First-principles data

Within SevenNet-l3i5 (machine-learned potential), IrNiCu4Ga4 in #99 ([001] axis strained by -2.25%, remaining dimensions unchanged) is found to have an energy relative to the unstrained structure of 3.981 meV/atom and a uniaxial stress (tension positive) of -4.500 GPa. CsSnF3 in Pm-3m was studied in PET-OMat-S (machine-learned potential), where its compression modulus equals 41 GPa. K2CuLaCl6 in #225 (at 2 GPa) was studied in PET-OMAD-S (machine-learned potential), where its volume equals 27 A^3/atom. Experimentally, unstrained ZrN (cubic rocksalt, Fm-3m) has a bulk modulus of 249 GPa. Within PET-OMat-S (machine-learned potential), ZrN in #225 (in the unit cell of TiN) is found to have a compression modulus of 638 GPa. Nb2MnSi6 in #21 ((001) in-plane biaxial strain of +3%, no out-of-plane cell relaxation) was studied in DFT-LDA, where its calculated E_gap equals 0.0 eV. ordered Ga0.5Al1.5S3 in #146 was studied in GGA-PBE, where its effective mass of electrons equals 0.73 m_e. Within MACE-MPA-0 (machine-learned potential), CoZrP2 in #129 (uniaxial strain ε = +3% along [001]) is found to have a lowest optical-branch frequency at the BZ center (negative for an imaginary mode) of 77.10 cm^-1. Within GGA-PBEsol, LiAuGa2 in #225 is found to have a formation energy of -0.4 eV atom⁻¹. Within GGA-PBE, SbPbPO6 in P312 is found to have a compression modulus of 108 GPa. Within revTPSS, ordered Ta0.2Nb0.8N in #187 is found to have a N(E) within ~0.2 eV of EF of 0.092 states/eV per atom. Al4PAs3 in Pmm2 (-0.8% biaxial strain in the (001) plane) was studied in GGA-PBEsol, where its a-axis lattice constant equals 3.953 angstrom, its b-axis length equals 7.907 angstrom, its lattice constant c equals 5.668 angstrom, its density ρ equals 3.409 g/cm^3, its ⟨dNN⟩ equals 2.413 angstrom and its shortest bond length from P to its first coordination sphere equals 2.377 angstrom. GaB5As6 in Pmm2 (-2% uniaxial strain along [001]) was studied in r²SCAN, where its a-axis lattice constant equals 3.486 angstrom, its b-axis length equals 10.56 angstrom, its lattice constant c equals 4.844 angstrom, its density ρ equals 5.338 g/cm^3, its ⟨dNN⟩ equals 2.097 angstrom and its shortest bond length from As to its first coordination sphere equals 2.049 angstrom. Within r²SCAN, SrPb3 in #221 is found to have an a-axis lattice constant of 5.009 angstrom, a density ρ of 9.373 g/cm^3, a ⟨dNN⟩ of 3.542 angstrom, a shortest bond length from Pb to its first coordination sphere of 3.542 angstrom and a longest Pb–neighbour distance in the first coordination sphere of 3.542 angstrom. Within DFT-LDA, TiTaMo4 in #10 is found to have a N(E) within ~0.2 eV of EF of 0.715 states/eV per atom. CaPbHfTiO6 in #6 was studied in LAK (remark: doubtful: the cells may differ in a second way, such as a distortion that only some of them made, so their differences needn't come from the stated change), where its effective mass of electrons equals 1.34 m_e. Within GGA-PBE, TaNb2 in #69 (ε_biax = -2.4% in the (001) plane) is found to have a calculated E_gap of 0.0 eV. Experimentally, Ag3Sb (Pmm2) has a = 2.979, b = 4.813, c = 5.215 Å (diffraction, on the paper's own axes). Experimentally, unstrained Ag3Sb (dyscrasite, Pmm2) has a density of 9.74 g/cm³. dyscrasite (Ag3Sb) in #25 (ε_biax = -2% in the (100) plane) was studied in r²SCAN, where its a-axis lattice constant equals 3.298 angstrom, its b-axis length equals 4.617 angstrom, its lattice constant c equals 5.136 angstrom, its density ρ equals 9.457 g/cm^3, its ⟨dNN⟩ equals 2.904 angstrom and its shortest bond length from Ag to its first coordination sphere equals 2.878 angstrom. TaWC2 in #156 (uniaxial strain ε = -2.4% along [1-100]) was studied in GGA-PBE, where its mean ε_trans equals 0.933 %. Within DFT-LDA, ordered SnS1.25Se0.75 in #8 (remark: doubtful) is found to have a direction-averaged hole mass mh (harmonic mean) of 0.695 m_e. Within HSEsol, a sheet of Pb3Ge5S3Se5 (on the lattice of Sn3Ge5S3Se5) is found to have a calculated E_gap of 1.1 eV. Within DFT-LDA, SnSi5 in #164 is found to have a volume of 22 A^3/atom. Within PET-MAD-S 1.6 (machine-learned potential), YPdCd in #216 is found to have a lowest optical-branch frequency at the BZ center (negative for an imaginary mode) of 111.9 cm^-1. Within SevenNet-0 (machine-learned potential), AlGa3N4 in Pm-3m is found to have a compression modulus of 287 GPa. Experiment gives unstrained CdSe (hexagonal, P63mc) a band gap of 1.74 eV. Within HSE, wurtzite CdSe in #186 (ε_biax = -0.75% in the (0001) plane) is found to have a calculated E_gap of 1.6 eV. Within EAM (force field), cubic Laves phase TiCo2 (uniaxial strain ε = +1.5% along [001]) is found to have an energy relative to the unstrained structure of 1.327 meV/atom and a uniaxial stress (tension positive) of 2.109 GPa. InGaAl4As6 in #21 was studied in r²SCAN, where its longest In–neighbour distance in the first coordination sphere equals 2.609 angstrom. Within GGA-PBEsol, WMnP2Br2 in #187 (in the unit cell of WMoP2Br2) is found to have a net magnetic moment μ of 0.7 μB per atom. Within PET-OMat-S (machine-learned potential), Na2LiCo3O6 in #12 (ε_biax = -1.5% in the (001) plane) is found to have a volume of 9 A^3/atom. Within PBE+D4, B4N3As in #25 is found to have a N(E) within ~0.2 eV of EF of 0.051 states/eV per atom. Within rev-vdW-DF2, W2V2SeTe7 in #156 (in the unit cell of W2Mo2SeTe7) is found to have a net magnetic moment μ of 0.1 μB per atom. Within GGA-PBEsol, TaNbS5 in #74 is found to have a N(E) within ~0.4 eV of EF of 0.414 states/eV per atom. Within PET-OMAD-S (machine-learned potential), TaNb2V2N5 in #160 is found to have a formation energy of -1.2 eV atom⁻¹.